DFT results

## cubic Ag7Pb [Fm-3m, #225]
r2SCAN results
remark: doubtful: the k-mesh, or the interpolation on it, may be too coarse
density of electronic states g(E) within roughly 0.2 eV on either side of the Fermi level: 0.269 states/eV per atom

## Fe7Pt [Cmmm]
WC results
density of electronic states g(E) within roughly 0.2 eV on either side of the Fermi level: 0.886 states/eV per atom
spin polarization around the Fermi energy: 6.54 %
highest spin moment of any atom: 2.674 μB

## orthorhombic Au3Cu [Pmmn, #59]
HSE12s results
density of electronic states g(E) within roughly 0.2 eV on either side of the Fermi level: 0.232 states/eV per atom

## hexagonal YAl2Ga6 [P6/mmm, #191]
r2SCAN results
density of electronic states g(E) within roughly 0.2 eV on either side of the Fermi level: 0.329 states/eV per atom

## hexagonal YZnAl [P63/mmc, #194], (0001) biaxial strain, ε_∥ = -3.6%, ε_⊥ = 0
r2SCAN results
remark: doubtful: the average over energy may be far from the value at the Fermi level itself, and can even change the other way
density of electronic states g(E) within roughly 0.2 eV on either side of the Fermi level: 0.498 states/eV per atom

## TaSSe [R3m], on the lattice of ReSSe
rev-vdW-DF2 results
density of electronic states g(E) within roughly 0.2 eV on either side of the Fermi level: 1.049 states/eV per atom
mean magnitude of the group velocity on the Fermi surface: 2.144 10⁵ m/s

## monoclinic Sr2NiI [P21/m, #11]
OFR2 results
density of electronic states g(E) within roughly 0.2 eV on either side of the Fermi level: 0.584 states/eV per atom

## tetragonal TaMoN [P4/nmm, #129], uniaxial [001] strain of -1%
vdW-DF3-opt2 results
density of electronic states g(E) within roughly 0.2 eV on either side of the Fermi level: 0.275 states/eV per atom

## cubic CdSe2 [Fm-3m, #225]
OFR2 results
density of electronic states g(E) within roughly 0.2 eV on either side of the Fermi level: 0.733 states/eV per atom
mean magnitude of the group velocity on the Fermi surface: 7.191 10⁵ m/s

## hexagonal Rh5Pt [P-62m, #189]
r2SCAN results
density of electronic states g(E) within roughly 0.2 eV on either side of the Fermi level: 1.762 states/eV per atom
Hill-averaged shear modulus G_H: 97.78 GPa
VRH Young's modulus: 262.6 GPa
C11: 450.9 GPa
C12: 173.9 GPa
C13: 210.4 GPa

## orthorhombic Mg3Pt3Zn2 [Immm, #71]
PBEsol results
density of electronic states g(E) within roughly 0.2 eV on either side of the Fermi level: 0.255 states/eV per atom

## trigonal In3AlNSb3 [P3m1, #156]
WC results
density of electronic states g(E) within roughly 0.2 eV on either side of the Fermi level: 0.196 states/eV per atom

## cubic YRuZn4 [F-43m, #216]
r2SCAN results
density of electronic states g(E) within roughly 0.2 eV on either side of the Fermi level: 0.546 states/eV per atom

## orthorhombic MgCoSn2 [Cmcm, #63]
revTPSS results
density of electronic states g(E) within roughly 0.2 eV on either side of the Fermi level: 0.386 states/eV per atom

## TiCo2Al5 [I4/mmm]
HSE12 results
density of electronic states g(E) within roughly 0.2 eV on either side of the Fermi level: 0.223 states/eV per atom

## Co6Rh [C2/m]
PBEsol results
density of electronic states g(E) within roughly 0.2 eV on either side of the Fermi level: 1.274 states/eV per atom
spin polarization around the Fermi energy: -51.35 %
highest spin moment of any atom: 1.734 μB

## NiAs-type BeTe [P63/mmc, #194], at 5 gigapascals
N12 results
density of electronic states g(E) within roughly 0.2 eV on either side of the Fermi level: 0.165 states/eV per atom
mean magnitude of the group velocity on the Fermi surface: 6.267 10⁵ m/s

## rhombohedral Ca2Co3Cd [R-3m, #166], ferromagnetic alignment
HSE06 results
density of electronic states g(E) within roughly 0.2 eV on either side of the Fermi level: 0.398 states/eV per atom
spin polarization around the Fermi energy: 6.78 %
highest spin moment of any atom: 1.908 μB

## LuFeSi [P-62m]
r2SCAN results
density of electronic states g(E) within roughly 0.2 eV on either side of the Fermi level: 0.417 states/eV per atom
spin polarization around the Fermi energy: -13.13 %
highest spin moment of any atom: 2.967 μB

## hexagonal La2PtAs2 [P63/mmc, #194]
BLYP results
density of electronic states g(E) within roughly 0.2 eV on either side of the Fermi level: 0.171 states/eV per atom

## monoclinic Pd3Fe2Co [Cm, #8]
WC results
density of electronic states g(E) within roughly 0.2 eV on either side of the Fermi level: 0.802 states/eV per atom
spin polarization around the Fermi energy: -61.19 %
highest spin moment of any atom: 2.855 μB

## LaBi [P4/mmm], at 1.5 GPa
TM results
density of electronic states g(E) within roughly 0.2 eV on either side of the Fermi level: 0.490 states/eV per atom

## tetragonal MnFe3Se4 [P-42m, #111]
PBEsol results
density of electronic states g(E) within roughly 0.2 eV on either side of the Fermi level: 1.077 states/eV per atom
spin polarization around the Fermi energy: -35.61 %
highest spin moment of any atom: 2.292 μB

## cubic BaPdZn3 [Pm-3m, #221], at 6 gigapascals
HSE06 results
density of electronic states g(E) within roughly 0.2 eV on either side of the Fermi level: 0.343 states/eV per atom

## trigonal CoPt [P-3m1, #164], +0.5% (0001) biaxial strain
PBEsol results
density of electronic states g(E) within roughly 0.2 eV on either side of the Fermi level: 0.727 states/eV per atom
mean magnitude of the group velocity on the Fermi surface: 4.784 10⁵ m/s
spin polarization around the Fermi energy: -45.33 %
highest spin moment of any atom: 1.846 μB
orbital magnetic moment of the most magnetic element: 0.082 μB
ΔE vs. the undeformed cell: 1.062 meV per atom
expt.: CoPt (P4/mmm): ordered moment = 1.7 μB (for Co, on a powder)

## tetragonal NbCoNi2Al4 [P4/mmm, #123]
WC results
density of electronic states g(E) within roughly 0.2 eV on either side of the Fermi level: 0.437 states/eV per atom
spin polarization around the Fermi energy: -6.59 %
highest spin moment of any atom: 0.784 μB

## tetragonal Co4AuSn5 [P4/mmm, #123], in the Co4AuGa5 lattice
r2SCAN results
density of electronic states g(E) within roughly 0.2 eV on either side of the Fermi level: 0.506 states/eV per atom
spin polarization around the Fermi energy: -43.24 %
highest spin moment of any atom: 0.641 μB

## tetragonal BaPd2Sb2 [I4/mmm, #139], uniaxial [100] strain of +3.6%
PBEsol results
density of electronic states g(E) within roughly 0.2 eV on either side of the Fermi level: 0.414 states/eV per atom
ΔE vs. the undeformed cell: 9.438 meV per atom
axial stress under uniaxial loading (tensile positive): 3.479 GPa

## hexagonal SrCuGa [P63/mmc, #194]
HSE06 results
density of electronic states g(E) within roughly 0.2 eV on either side of the Fermi level: 0.672 states/eV per atom

## rhombohedral GeSb2Se2Te2 [R-3m, #166], at 2 gigapascals
LDA results
density of electronic states g(E) within roughly 0.2 eV on either side of the Fermi level: 0.452 states/eV per atom

## tetragonal Ca3ScAu4 [P4/mmm, #123], -4.5% (001) biaxial strain
r2SCAN results
density of electronic states g(E) within roughly 0.2 eV on either side of the Fermi level: 0.633 states/eV per atom
mean in-plane normal stress in the tension-positive convention: -4.611 GPa

## cubic BaYPt4 [F-43m, #216]
PBEsol+SOC results
density of electronic states g(E) within roughly 0.2 eV on either side of the Fermi level: 0.724 states/eV per atom